Computed values

r2SCAN+rVV10 run on FeIn2Se4 (I-4), Cu_Fe center, 1 of 5 replaced finished: net μ_spin per cell = 17 μB, highest spin moment of any atom = 3.532 μB
HSE run on CaLaZnIn, (110) slab, ~8 Å thick, outermost Ca replaced by Ba finished: calculated band gap E_g = 0.0 eV
optPBE-vdW run on Ti3RhPt2, (110) slab, thickness ≈ 8 Å, indexed as {110} in the underlying tetragonal cell, Au substituted for the outermost Pt finished: D(E) averaged from about 0.2 eV below to about 0.2 eV above E_F = 1.322 states/eV per atom
MS0 run on Co3Ag2Cu3 (Cm), neutral Co_Ag center (site 2 of 2), calculated in a cell of 24 atoms finished: D(E) averaged from about 0.4 eV below to about 0.4 eV above E_F = 0.434 states/eV per atom, electron spin polarization in an energy window around E_F = -31.81 %, net μ_spin per cell = 18.56 μB, highest spin moment of any atom = 1.908 μB
GGA-PBEsol run on Ti5PtZn2 (I4/mmm), (100)-oriented surface, 3.8 Å thick finished: calculated band gap E_g = 0.0 eV
GGA-PBEsol run on Hf2CoCu3Al2 (P3m1), neutral Al_Cu center (next to 3 Al, 1 Co, 3 Cu and 4 Hf), relative to the pure elements, supercell of 32 atoms finished: formation enthalpy = 0.0 eV
r²SCAN run on CdZn2S2Te (P3m1) finished: lattice constant a = 4.103 Å, c-axis length = 10.06 Å
MACE-MPA-0+D3(BJ) (machine-learned potential) run on HfPt2O6 (P-31m), neutral v_Pt center, relative to the pure elements, supercell of 27 atoms finished: formation enthalpy = 3.1 eV
r²SCAN run on VFePt2 (P4/mmm) (remark: doubtful) finished: D(E) averaged from about 0.4 eV below to about 0.4 eV above E_F = 0.561 states/eV per atom, electron spin polarization in an energy window around E_F = -67.52 %, highest spin moment of any atom = 3.117 μB
WC run on Sc2SeS (R3m), (11-20)-oriented surface, 7.3 Å thick (remark: doubtful) finished: WF = 3.3 eV
r²SCAN run on CaZrCu2 (P4/mmm), Ta substituting for Zr, 1 in 8 finished: D(E) averaged from about 0.4 eV below to about 0.4 eV above E_F = 0.760 states/eV per atom
TPSSh run on chalcopyrite CdGeP2, Bi_P center, 1 of 16 replaced finished: calculated maximum gap around the Fermi energy = 1.257 eV, calculated electronic gap between occupied and empty levels = 1.257 eV [experiment: undoped CdGeP2 (chalcopyrite, I-42d): band gap 1.8 eV (298 K)]
BEEF-vdW run on La3Pt3InSn2 (Amm2) finished: D(E) averaged from about 0.4 eV below to about 0.4 eV above E_F = 0.477 states/eV per atom
r²SCAN run on cubic ReO3 (Pm-3m), N substituting for O, 4.17% N finished: lattice constant a = 3.749 Å, mean dopant–neighbour distance over the 2 closest atoms = 1.834 Å, atomic volume change ΔΩ/Ω_0 = 0.266 %
GGA-PBEsol run on Ta5Mo2 (C2/m) finished: D(E) averaged from about 0.2 eV below to about 0.2 eV above E_F = 0.880 states/eV per atom, G_VRH = 79.50 GPa, VRH Young's modulus = 213.4 GPa, Poisson's ratio ν_H in the Hill approximation = 0.342, speed of sound (longitudinal, polycrystalline) = 4.642 km s⁻¹, polycrystalline shear wave velocity = 2.273 km s⁻¹
HSE run on CdZn7Te8 (Cm), In_Zn center (site 6 of 7), 1 of 21 replaced (remark: doubtful: it includes the strain energy of another functional's geometry) finished: ΔE_sub = 1.5 eV
PBEsol+D3(BJ) run on Ag2BiSbF8 (I4/mmm) (remark: doubtful: the cell and its end members may not have kept one structure) finished: AgBiF4–AgSbF4 mixing energy (P4/mmm endmembers as reference) = -0.165 meV per atom
HISS run on columbite TiO2, (110)-oriented surface, 3.5 Å thick finished: electron affinity χ = 3.7 eV [experiment: TiO2 (phase not stated): electron affinity 4.8 eV (single crystal, (110) face, derived from measured work function minus bulk Fermi level depth, UPS and conductivity)]
r²SCAN run on VMoN (P4/nmm), (100)-oriented surface, 7.2 Å thick (remark: doubtful) finished: net magnetization = 0.2 μB per atom
r²SCAN run on B2 ScIr (Pm-3m) finished: E_f = -1.1 eV per atom [experiment: formation enthalpy -180 kJ/mol (give or take 0.031, by direct synthesis calorimetry)]
SOGGA run on Cd2Zn3SSe4 (R3m), In_Cd center (next to 3 S and 1 Se), 1 of 8 replaced finished: ΔE_sub = 1.0 eV
SOGGA11 run on W2Ru3Ir3 (Pm), neutral Ir vacancy (site 2 of 3), 32-atom cell, from the pure elements (remark: doubtful: it includes the strain energy of another functional's geometry) finished: formation enthalpy = 3.1 eV
GGA-PBEsol run on Ti5Se4 (I4/m), Gd_Ti center (12-fold site), 1 of 15 replaced finished: D(E) averaged from about 0.4 eV below to about 0.4 eV above E_F = 0.794 states/eV per atom, electron spin polarization in an energy window around E_F = -3.01 %, net μ_spin per cell = 7.894 μB, highest spin moment of any atom = 6.998 μB
HSE run on Sr2ZnPAs (P21/m), (100)-oriented surface, 21.1 Å thick finished: ionization potential = 3.4 eV